Calculated properties

Calculations on a (11-20) slab of Fe1 Pd3 (R-3m, No. 166) (4.1 Å slab) with LDA yield a density of states N(E) averaged over approximately EF ± 0.2 eV of 0.996 states/eV per atom, a spin polarization P close to the Fermi level of -37.39 % and a largest single-site spin moment (m_max) of 3.231 μ_B.

Calculations on a (110) slab of Mg1 Pt1 Rh1 Sc1 (F-43m, No. 216) (4.5 Å slab) with MS-B86bl yield a work function of 3.9 eV.

With HSE06, we obtain for ZrFeCo4 (F-43m) (remark: doubtful: the average over energy may be far from the value at the Fermi level itself, and can even change the other way) a density of states N(E) averaged over approximately EF ± 0.4 eV of 0.403 states/eV per atom and a spin polarization P close to the Fermi level of -10.34 %.

With r²SCAN+rVV10, we obtain for a (100) slab of Bi1 O3 V1 (Pnma, No. 62) (5.6 Å slab) a total magnetic moment per atom of 0.2 μB per atom.

Calculations on orthorhombic copper germanate with HSE06+D3(BJ) yield a calculated band gap Eg of 3.3 eV. Experimentally, CuGeO3 (Pmma) has a band gap of 3.5 eV (orthorhombic chain germanate, optical absorption).

Calculations on a neutral Ga antisite on the Ti site in Ga1 Ti2 (I4/mmm, No. 139) (Ga-rich case, periodic cell with 27 atoms) with r²SCAN+SOC yield a formation energy E_f of -0.6 eV.

Calculations on a (110) slab of B1 Co1 Ni2 (Cmcm, No. 63) (5.2 Å slab) with HSE06 (remark: doubtful: the cells may be in different spin or electronic states, so their differences needn't come from the stated change) yield a density of states N(E) averaged over approximately EF ± 0.2 eV of 0.190 states/eV per atom, a spin polarization P close to the Fermi level of -1.75 % and a largest single-site spin moment (m_max) of 1.977 μ_B.

With HSE06, we obtain for Al substituting for Ge (10-fold site) in Ge4 Ti6 Zr1 (C2/m, No. 12) (1 in every 12 substituted) a density of states N(E) averaged over approximately EF ± 0.4 eV of 0.625 states/eV per atom.

With HSE06, we obtain for a neutral Ge antisite on the P site in As1 Be1 Ge1 P1 (I212121, No. 24) (relative to the pure elements, supercell of 64 atoms) (remark: doubtful: it includes the strain energy of another functional's geometry) a formation energy E_f of 1.9 eV.

Calculations on β-molybdenum digermanide (I4/mmm, No. 139) with HSE12 yield a density of states N(E) averaged over approximately EF ± 0.4 eV of 0.076 states/eV per atom.

Calculations on a (100) slab of Ba1 Fe1 P1 (P4/nmm, No. 129) (17.1 Å slab) with HSE06 (remark: doubtful: it includes the strain energy of another functional's geometry) yield a surface formation energy of 1.0 J m-2.

Calculations on Cl substituting for O (site 6 of 6) in Ba1 O8 V3 (P21/m, No. 11) (dopant: Cl, 3.12%) with HSE06 yield a calculated widest gap in the density of states around EF of 2.458 eV, a calculated highest occupied to lowest unoccupied eigenvalue gap of 2.458 eV, a total spin magnetic moment of the cell of 5 μ_B and a largest single-site spin moment (m_max) of 0.774 μ_B.